Simulation summary

- lonsdaleite Si, uniaxial [1-100] strain of -0.5%: PW91 mean atomic volume 20 Å³/atom [experimental value: unstrained Si (Fd-3m): volume 20.02 Å³/atom (diffraction)]
- Mo9PtCoCu (space group P4mm, tetragonal): PW91 net magnetization 0.0 μB per atom
- Zr2N2O (space group I4/mmm), at 3 GPa: DFT-LDA (remark: without LO-TO splitting) highest-frequency Γ mode without LO–TO splitting 803 cm⁻¹
- Cu2InAlO4 (space group C2/m, monoclinic), uniaxial [010] strain of +1.6%: HSE06 hybrid DFT calculated E_gap 2.5 eV
- CaYAl8 (space group Cmmm), +1.2% uniaxial strain along [010]: PET-OMAD-S (machine-learned potential) strain energy 0.607 meV per atom, σ (uniaxial, tension positive) 0.794 GPa
- AlPO4 (space group I-4, tetragonal), uniaxial [110] strain of -1.2%: DFT (PBEsol) calculated Eg (direct) 5.761 eV
- HfTi3O8 (space group Imm2, orthorhombic): PBE+U ΔE relative to the Cmmm configuration -0.363 meV per atom
- TiCoAgAl (space group P4mm): LAK (remark: doubtful: it includes the strain energy of another functional's geometry) formation energy -0.1 eV/atom